First-principles data

In2GaAlP4 (R3m), +1.2% uniaxial strain along [11-20] by DFT (PBE) => unit-cell parameter a 4.051 Å, cell parameter along the c axis 39.71 Å, crystallographic density D_x 3.943 g/cm3, average nearest-neighbor distance ⟨d_NN⟩ 2.431 Å, minimum first-shell coordination distance d_min of In 2.527 Å, first-shell In bond distance (max.) 2.582 Å
rhombohedral TiBiMn2O6 (R3, no. 146) by DFT (PBEsol) => E_f -1.9 eV atom⁻¹
MoSSe (P63mc) by hybrid DFT (HSE06) => calculated lowest direct bandgap 2.112 eV
monoclinic Mn2Ni4ZnGe (C2/m, no. 12) by MACE-MPA-0 (machine-learned potential) => V/N 12 Å3/atom
Ga4Se3S, sheet by LAK (remark: doubtful) => electron affinity χ 3.4 eV
tetragonal Pb3ZrTi2O9 (P4mm, no. 99), +2% equibiaxial strain in (001) by hybrid DFT (HSE06) => calculated lowest direct bandgap 3.093 eV
trigonal GeBi4Te7 (P-3m1, no. 164) by rev-vdW-DF2 => V/N 33 Å3/atom
HfRh3 (Pm-3m), at 20 GPa by PET-OMat-S (machine-learned potential) => V/N 14 Å3/atom; vs observed: HfRh3 (Pm-3m) at ambient pressure: volume = 14.96 Å³/atom (diffraction)
trigonal ordered Hg0.5Zn0.5S0.5Se0.5 (P3m1, no. 156) by Stillinger-Weber (force field) (remark: without LO-TO splitting) => highest-frequency Γ mode without LO–TO splitting 423 cm-1
HfSTe, free-standing 2D crystal, biaxial strain ε_∥ = +0.5% by PET-MAD-S 1.6 (machine-learned potential) (remark: without LO-TO splitting) => highest-frequency Γ mode without LO–TO splitting 278 cm-1
PtNiAl2 (P4/mmm), +3.38% shear strain between [010] and [001] by DFT (PBEsol) => average nearest-neighbor distance ⟨d_NN⟩ 2.508 Å, minimum first-shell coordination distance d_min of Ni 2.476 Å, first-shell Ni bond distance (max.) 2.533 Å
KLiTaNbO6 (R3) by HSE06@PBE => calculated bandgap energy 4.4 eV
rhombohedral ordered In0.5Ga0.5AlO3 (R3, no. 146) by DFT (PBEsol) => electron effective mass 0.31 m_e
PtAg3 (P2/m), on the lattice of PtCu3 by DFT (PBEsol) => electronic density of states near the Fermi level (within about 0.2 eV) 0.284 states/eV per atom, average v_F 8.958 10⁵ m/s
β-GaAlO3, under +5.4% shear between [001] and [010] by HSE06@PBE => calculated lowest direct bandgap 5.139 eV; vs observed: GaAlO3 (alloy, R-3c): band gap = 6.45 eV (film, XPS energy-loss onset)
tetragonal Ru2Si5 (P4/mmm, no. 123) by DFT (PBE) => calculated bandgap energy 0.0 eV
trigonal Zr3S5Se (P3m1, no. 156) by PBE+D3(BJ) (remark: doubtful) => cell parameter along the c axis 17.32 Å
α-Si3N4 (P31c, no. 159), -2.4% [11-20] uniaxial strain by DFT (PBE) => unit-cell parameter a 7.803 Å, cell parameter along the c axis 5.688 Å, crystallographic density D_x 3.156 g/cm3, average nearest-neighbor distance ⟨d_NN⟩ 1.733 Å, minimum first-shell coordination distance d_min of Si 1.726 Å, first-shell Si bond distance (max.) 1.760 Å; vs observed: unstrained Si3N4 (α hexagonal, P31c): density = 3.18 g/cm³ (theoretical density); unstrained Si3N4 (α, P31c): a = 7.759, c = 5.613 Å
wurtzite MgTe (P6_3mc, no. 186), +1.5% equibiaxial strain in (0001) by PBE+D3(BJ) => lowest zone-center optical phonon frequency (negative if imaginary) 37.03 cm-1
hexagonal Mn2PtNiSb2 (P-62m, no. 189) by DFT (PBEsol) => unit-cell parameter a 6.675 Å, cell parameter along the c axis 7.815 Å, crystallographic density D_x 10.03 g/cm3, average nearest-neighbor distance ⟨d_NN⟩ 2.600 Å
hexagonal NaO (P-62m, no. 189) by DFT (PBEsol) => static dielectric constant ε_0 6
monoclinic YLuO3 (P2_1/m, no. 11) by DFT (PBEsol) => bulk modulus B 159 GPa
orthorhombic NaLiTe (Pnma, no. 62) by LAK => m_h* (harmonic average over directions) 0.555 m_e
tetragonal HfO2 (P4_2/nmc, no. 137), +0.75% equibiaxial strain in (001) by DFT (PBE) => energy relative to the unstrained structure 2.003 meV atom⁻¹, average in-plane normal stress (+ tensile, − compressive) 4.161 GPa